DFT results

Experimentally, unstrained ScSe (Fm-3m) has a volume of 20.09 Å³/atom (diffraction). We ran MS1 on rock-salt scandium monoselenide (-1% biaxial strain in the (001) plane) and found that its V/N is 20 Å^3/atom.